DFT results

DFT-PBE run on GaInAsSb in P3m1, substitutional lead on the indium site (next to 1 As and 3 Sb), substitution level 1/8 finished: density of states within about 0.4 eV of the Fermi level = 0.128 states/eV per atom
PET-MAD-S 1.6 (machine-learned potential) run on Cs2CdHgCl6 in Fm-3m finished: bulk modulus = 33 GPa
DFT-PBE run on Zn2BeS2Se in Imm2, (010) face, thickness t = 22.2 Å (remark: doubtful: it includes the strain energy of another functional's geometry) finished: surface energy = 0.6 J/m2
DFT (LDA) run on ZrHfS3Te, sheet (remark: doubtful) finished: ionization energy = 5.3 eV
DFT-r2SCAN run on Ta2Hf2CN3 in P-6m2, Mo substituting for Hf, 1 in 8 finished: density of states within about 0.4 eV of the Fermi level = 0.293 states/eV per atom
PBE+D3 run on HgCdMgTe3 in C222 finished: mean electron effective mass = 0.08 m_e
DFT-PBE run on BAs, sheet finished: calculated widest gap near the Fermi level = 0.748 eV, calculated gap between filled and empty levels = 0.748 eV
DFT-PBE run on argutite (germania), neutral oxygen vacancy, 24-atom simulation cell, Ge-rich chemical potentials finished: formation energy = 1.8 eV
PET-MAD-S 1.6 (machine-learned potential) run on HgCd3Pb2Se2Te4 in Cm finished: shear modulus (Hill average) = 11.94 GPa, Young's modulus (Hill average) = 31.75 GPa, highest zone-centre vibration of the computed cell = 185.7 cm⁻¹, energy of mixing from PbCd2SeTe2 and PbHg2SeTe2 in the Cm structure = -3.291 meV/atom, Poisson's ratio (Hill average) = 0.330, longitudinal speed of sound in a polycrystal = 2.651 km/s
rSCAN run on In2GaP3 in P3m1, neutral In vacancy (site 2 of 2), 24-atom cell finished: calculated widest gap near the Fermi level = 0.852 eV, calculated gap between filled and empty levels = 0.000 eV
RPBE run on MoHfN2 in P-6m2 finished: density of states within about 0.4 eV of the Fermi level = 0.429 states/eV per atom
DFT-PBE run on Al6WTi in P4/mmm, substitutional niobium on the titanium site, substitution level 1/4 finished: density of states within about 0.4 eV of the Fermi level = 0.344 states/eV per atom
DFT (LDA) run on InSc2Y2N5 in C2/m, (100) face, thickness t = 4.7 Å finished: work function = 3.5 eV
revPBE run on indium tantalate (InTaO4) in Cmcm finished: volume = 16 Å³/atom; vs experiment: InTaO4 (P2/c): volume 11.98 Å³/atom (diffraction)
DFT-PBEsol run on Ge4Si in C2/m, (100) face, 5.7 Å layer with hydrogen surface passivation finished: distance between the film's outermost nuclei other than H = 4.548 Å, shortest distance between two atoms other than H = 2.388 Å
GFN1-xTB (tight binding) run on MoSSe in P3m1, neutral selenium vacancy (site 4 of 4), supercell size: 36 atoms (remark: doubtful: it relaxed to a cell whose proportions differ from the given one's by over 8%) finished: calculated widest gap near the Fermi level = 0.485 eV, calculated gap between filled and empty levels = 0.485 eV; vs experiment: MoSSe (P3m1): optical gap 1.68 eV (film, 1 layer, photoluminescence)